DFT results

compound  symmetry  case  experiment  theory  remark  result
LiCaCrF6  P-31c, trigonal  -  -  r²SCAN+U  -  E_form -3.51 eV/atom
Fe2P2O7  P-1, triclinic  -  volume = 11.12 Å³/atom (diffraction)  r²SCAN+U  -  average volume per atom 11.2 Å^3/atom
KBC2NH9  P21/c  -  -  HSE06+D3  -  theoretical Eg 5.03 eV
Ag2CuPO4  P1, triclinic  -  -  r²SCAN  -  E_form -1.25 eV/atom
TiSnSb  Fddd, orthorhombic  (011) surface  -  GGA-PBEsol  -  surface formation energy 1.06 J/m2
CaPt3Al2  P6/mmm  -  -  r²SCAN  -  net magnetization 0.00 Bohr magnetons per atom
CsMgCl3  P63/mmc  -  -  r²SCAN+rVV10  -  bulk modulus B 20 GPa
PrMnO4  I41/amd, tetragonal  -  -  r²SCAN  -  average volume per atom 14.6 Å^3/atom
cubic SrNbO3  -  -  -  r²SCAN  -  E_form -3.09 eV/atom
Li3Ni4SbO8  C2/m, monoclinic  -  -  HSE06  -  net magnetization 0.25 Bohr magnetons per atom
Sc4SbTe4  C2/m, monoclinic  -  -  the RPA on formation and cohesion (on r²SCAN's orbitals)  -  RPA cohesive energy 4.36 eV/atom; RPA formation energy -1.32 eV/atom
La3In5TaO14  P321, trigonal  -  -  r²SCAN  -  average volume per atom 15.2 Å^3/atom
LiCa3RuO6  R-3c, rhombohedral  (10-11) surface  -  r²SCAN  may be polar  surface formation energy 1.32 J/m2
NbCrB  Pnma, orthorhombic  -  -  r²SCAN  -  net magnetization 0.00 Bohr magnetons per atom
Ca3C3Cl2  Cmcm, orthorhombic  -  -  derived from G0W0@HSE06  -  Eg(G0W0) − Eg(HSE06) 0.90 eV
perovskite YCrO3  -  -  -  r²SCAN  -  shear modulus μ 106 GPa; Young's modulus E 271 GPa
NaDyTi2O6  Imm2, orthorhombic  (211) surface  -  r²SCAN+U  -  surface formation energy 1.22 J/m2
rhombohedral Cu9S5  -  (01-15) surface  -  GGA-PBEsol  perhaps lowered by a distortion  surface formation energy 0.26 J/m2
zinc-blende InN  -  -  -  r²SCAN+rVV10  -  net magnetization 0.00 Bohr magnetons per atom
KGeH2  P1, triclinic  -  -  r²SCAN  -  E_form -0.19 eV/atom
Re2SeS3  P-1, triclinic  -  -  the RPA on formation and cohesion (on r²SCAN's orbitals)  -  RPA cohesive energy 4.96 eV/atom; RPA formation energy -0.58 eV/atom
Hf2GaSi  P21/m, monoclinic  -  -  r²SCAN  -  net magnetization 0.00 Bohr magnetons per atom
beta′-MoO3  -  -  -  r²SCAN+U  -  bulk modulus B 35 GPa
Se2I2  Aea2, orthorhombic  -  -  r²SCAN+rVV10  -  E_form 0.01 eV/atom
LuBi3O6  R-3, rhombohedral  (11-20) surface  -  r²SCAN  -  VBM depth below vacuum 4.73 eV
Cd5TeS4  I-4, tetragonal  -  -  r²SCAN+rVV10  -  bulk modulus B 58 GPa
KNa2Mg2H7  I4/mmm, tetragonal  -  -  HSE06  -  theoretical minimum vertical gap between the valence and conduction bands 4.87 eV
Sr2Rh2Al  C2/c, monoclinic  -  -  r²SCAN  -  net magnetization 0.00 Bohr magnetons per atom
Lu2Co3Ru  R-3m  -  -  r²SCAN  -  average volume per atom 15.4 Å^3/atom
hexagonal GeSb4Te7  P-3m1, trigonal  -  -  r²SCAN+rVV10  -  average volume per atom 31.7 Å^3/atom
Zn2Sn2As3P  C2, monoclinic  (110) surface  -  r²SCAN+rVV10  may be polar  surface formation energy 0.96 J/m2
LiCuIn2Se4  I-4, tetragonal  -  -  r²SCAN  -  density ρ 5.05 g cm⁻³; energy above the lowest-energy combination of other phases 4 meV atom⁻¹; cohesive energy of the solid 3.35 eV/atom